Simulation summary

Q: What does DFT-LDA give for a neutral H interstitial in Cs2SnCl6 [Fm-3m] (36-atom cell, from the pure elements)?
A: The formation energy is 0.90 eV.

Task: estimate the DFT (PBEsol) result for the (110) surface plane of TiO2-B (film 3.6 angstroms in thickness).
Answer: ionization energy 7.54 eV
In experiments on TiO2 (P42/mnm), the ionisation energy is 8 eV ((110) face).

Task: estimate the DFT-LDA result for As replacing Se (AsSe) (site 1 of 2) in In3GaSe2S2 [P3m1] (on 1 of 8 sublattice sites).
Answer: theoretical gap between filled and empty levels 0.000 eV

Q: What does r2SCAN meta-GGA give for B replacing C (BC) (site 3 of 5) in TaSi4C5 [P3m1] (on 1 of 20 sublattice sites)?
A: The lattice constant a is 3.144 Å, the lattice constant c is 13.10 Å, the mean distance from the doped site to its 4 nearest neighbours is 2.043 Å and the change in volume per atom is 0.579 %.

Task: estimate the r2SCAN meta-GGA result for HfO2 [P42/nmc] (biaxially strained by +1% in the (001) plane).
Answer: theoretical widest gap near the Fermi level 4.572 eV and theoretical gap between filled and empty levels 4.572 eV
Experiment gives unstrained HfO2 (amorphous) a band gap of 5.7 eV (electron energy loss spectroscopy).

Task: estimate the r2SCAN meta-GGA result for Na3OCl [Pm-3m].
Answer: lattice constant a 4.457 Å
In experiments on it, a = 4.496 Å (antiperovskite).

Task: estimate the DFT (PBE) result for the (10-11) surface plane of α-Al2O3 (film 9.9 angstroms in thickness).
Answer: theoretical band gap 3.64 eV
As measured, bulk Al2O3 (α, R-3c) has a band gap of 8.7 eV (single crystal).

Q: What does SevenNet-0+D3(BJ) (machine-learned potential) give for a nanosheet of In3GaTeSe3 [Cm] (thickness of 2 layers)?
A: The cleavage energy is 0.29 J/m2.

Task: estimate the PBE+D3(BJ) result for a neutral Se-site vacancy (VSe) (site 1 of 3) in Ga4TeSe3 [P3m1] (32 atoms per supercell, pure elements as reference) (remark: doubtful).
Answer: formation energy 3.08 eV

Q: What does DFT (PBEsol) give for Al5GaP2As3Sb [Cm]?
A: The theoretical widest gap near the Fermi level is 0.849 eV and the theoretical gap between filled and empty levels is 0.849 eV.

Task: estimate the r2SCAN meta-GGA result for Si5C2Ge3 [I-4m2].
Answer: theoretical band gap 0.00 eV

Task: estimate the DFT (PBE) result for the (001) surface plane of CrB-type SrSi (film 6.1 angstroms in thickness).
Answer: mean distance to the nearest neighbour 2.820 Å, distance between the film's outermost nuclei 4.455 Å and shortest distance between two atoms 2.380 Å

Q: What does PBE+D3(BJ) give for Bi replacing Te (BiTe) in In2Ga2Se3Te [P3m1] (on 1 of 4 sublattice sites) (remark: doubtful)?
A: The net spin moment of the cell is 0.334 μB and the largest spin moment on one atom is 0.083 μB.

Q: What does r2SCAN meta-GGA give for the (100) surface plane of TiRuO4 [P-421m] (film 7.0 angstroms in thickness)?
A: The density of states within about 0.2 eV of the Fermi level is 0.711 states/eV per atom.

Task: estimate the Stillinger-Weber (force field) result for Hg2ZnTe3 [Imm2].
Answer: shear modulus (Hill average) 15.86 GPa, Young's modulus (Hill average) 42.61 GPa, Poisson's ratio (Hill average) 0.343, longitudinal speed of sound in a polycrystal 2.999 km/s, transverse speed of sound in a polycrystal 1.465 km/s and elastic Debye temperature 154.6 K

Q: What does PBE+D3(BJ) give for a neutral Ti-site vacancy (VTi) in HfTiS2Se2 [P2/m] (24-site supercell)?
A: The mean outward shift of the defect site's first shell of neighbours is 0.016 Å and the largest shift of a host atom is 0.101 Å.